DFT results

Calculations on ZnB2ZrO6 (R-3) with MACE-MPA-0 (machine-learned potential) yield an energy of formation of -2.64 eV per atom.
With r2SCAN meta-GGA, we obtain for ordered Cd$_{0.5}$Zn$_{0.5}$Te (#156) a lowest optical phonon at the zone centre (negative if imaginary) of 35.15 cm⁻¹.
With WC, we obtain for oldhamite (calcium monosulfide) a mean electron mass of 0.42 electron masses.
With DFT (PBEsol), we obtain for silver indium ditelluride (AgInTe$_{2}$) (#160) (+1.6% (11$\bar{2}$0) biaxial strain) a density of states within about 0.2 eV of the Fermi level of 0.212 states/eV per atom and a mean Fermi velocity of 3.233 10⁵ m/s.
With r2SCAN meta-GGA, we obtain for YGaAl$_{2}$N$_{4}$ (#111) (remark: doubtful: it includes the strain energy of another functional's geometry) an energy of formation of -1.18 eV per atom.
With DFT (PBE), we obtain for TiMo2Si2C5 (R3m) an energy of formation of 0.07 eV per atom.
Calculations on cadmium tetraphosphide (CdP$_{4}$) (#14) with DFT (PBEsol) yield an energy of formation of -0.08 eV per atom.
With DFT (PBE), we obtain for ordered FeGa$_{0.6}$Al$_{0.4}$ (#12) a mean distance from the Fe site to its 12 nearest neighbours of 2.617 Å.
With DFT (PBEsol), we obtain for TiIr$_{3}$Al$_{8}$ (#65) a density of states within about 0.4 eV of the Fermi level of 0.371 states/eV per atom.
Calculations on a sheet of VSSe with r2SCAN meta-GGA yield a largest spin moment on one atom of 1.135 μB.
With r2SCAN meta-GGA, we obtain for Ge3Si3N8 (Imm2) (remark: doubtful: it includes the strain energy of another functional's geometry) an energy of formation of -0.55 eV per atom.
With SevenNet-0 (machine-learned potential), we obtain for InGaO$_{3}$ (#194) an energy of formation of -1.76 eV per atom.
With MACE-MPA-0+D3(BJ) (machine-learned potential), we obtain for BiAsSTe$_{2}$ (#160) a lowest optical phonon at the zone centre (negative if imaginary) of 41.13 cm⁻¹.
Calculations on W$_{3}$VSi$_{8}$ (#10) with RPBE (remark: doubtful: it includes the strain energy of another functional's geometry) yield an energy of formation of -0.33 eV per atom.
With PBE+D3(BJ), we obtain for Ag2Al2SeS3 (C2) (+3% biaxial strain in the (001) plane) a hole mass (harmonic mean over directions) of 0.584 m_e.
With PBE0@PBE, we obtain for Ba$_{2}$BiTaS$_{6}$ (#225) (under 4 GPa) a calculated band gap of 2.37 eV.
With rev-vdW-DF2, we obtain for ZrSi$_{3}$C$_{2}$Ge$_{2}$ (#160) an energy of formation of 0.11 eV per atom.
With rev-vdW-DF2, we obtain for WMo3Te8 (Imm2) (+0.5% uniaxial strain along [100]) a lattice constant a of 3.553 Å, a lattice constant b of 28.11 Å, a lattice constant c of 6.116 Å, a density of 8.115 g/cm³, a mean distance to the nearest neighbour of 2.731 Å and a shortest distance from W to its first shell of neighbours of 2.732 Å.
Calculations on ordered YIn$_{0.5}$Al$_{0.5}$N$_{2}$ (#10) with DFT-LDA yield a hole mass (harmonic mean over directions) of 0.793 m_e.
Calculations on Ni$_{2}$Al (#164) (uniaxially strained by +3% along [11$\bar{2}$0]) with DFT (PBEsol) yield a density of states within about 0.2 eV of the Fermi level of 0.524 states/eV per atom, an energy relative to the unstrained cell of 1.385 meV/atom and a uniaxial stress, positive in tension of 2.125 GPa.
With revPBE, we obtain for ordered AlAs$_{0.5}$Sb$_{0.5}$ (#115) a lowest optical phonon at the zone centre (negative if imaginary) of 81.00 cm⁻¹.
Calculations on Cr$_{2}$OSBr$_{2}$ (#25) with DFT-LDA yield an energy of formation of -1.14 eV per atom.
Calculations on ordered Hf$_{0.25}$Ti$_{0.25}$Zr$_{0.5}$O$_{2}$ (#121) (under biaxial strain of +2.25% in the (001) plane, other dimensions fixed) with PBEsol+U yield an energy relative to the unstrained cell of 18.62 meV/atom and a mean in-plane stress, positive in tension of 11.67 GPa.
With mBJ, we obtain for cubic perovskite barium zirconium oxide (uniaxially strained by +2.25% along [001]) a mean electron mass of 0.61 electron masses.
Calculations on ordered In$_{0.8}$Al$_{0.2}$P$_{0.2}$As$_{0.8}$ (#8) (-3% (010) biaxial strain) with DFT (PBEsol) (remark: doubtful: the gap is so narrow that the bands may be inverted) yield a hole mass (harmonic mean over directions) of 0.062 m_e.
With DFT (PBEsol), we obtain for Au$_{3}$In (#65) a density of 15.87 g/cm³, a mean distance to the nearest neighbour of 2.820 Å, a lattice constant a of 2.973 Å, a lattice constant b of 5.130 Å, a lattice constant c of 9.684 Å and a shortest distance from Au to another atom of 2.798 Å.
Calculations on a sheet of CdZnF4 (+3.6% uniaxial strain along a shortest lattice vector, other dimensions held) with HSE06@PBE yield an ionization potential of 10.54 eV.
With DFT (PBEsol), we obtain for PbLa$_{2}$ZrO$_{6}$ (#155) a density of 6.564 g/cm³, a mean distance to the nearest neighbour of 2.174 Å, a lattice constant a of 6.191 Å, a lattice constant c of 15.37 Å and a mean distance from the La site to its 6 nearest neighbours of 2.398 Å.
Calculations on In2Hf2O7 (C2/m) (at 6 GPa) with DFT (PBEsol) yield a density of 8.808 g/cm³, a mean distance to the nearest neighbour of 2.097 Å and a mean distance from the Hf site to its 4 nearest neighbours of 2.070 Å.
Calculations on Zr2TaNb2N5 (R3m) with DFT (PBEsol) yield a volume of 11.0 Å³ per atom.
With Vashishta (force field), we obtain for WZ indium monophosphide (under biaxial strain of +2% in the (0001) plane, other dimensions fixed) (remark: without LO-TO splitting) a top optical phonon of 338 cm⁻¹. Experimentally, InP (F-43m) has a highest zone-centre phonon of 304 cm⁻¹ (at room temperature, by Raman scattering, on a single crystal).
With DFT (PBEsol), we obtain for aluminium diboride (AlB$_{2}$) (#191) (under biaxial strain of -4.5% in the (0001) plane, other dimensions fixed) a density of states within about 0.2 eV of the Fermi level of 0.123 states/eV per atom, an energy relative to the unstrained cell of 77.98 meV/atom and a mean in-plane stress, positive in tension of -35.60 GPa.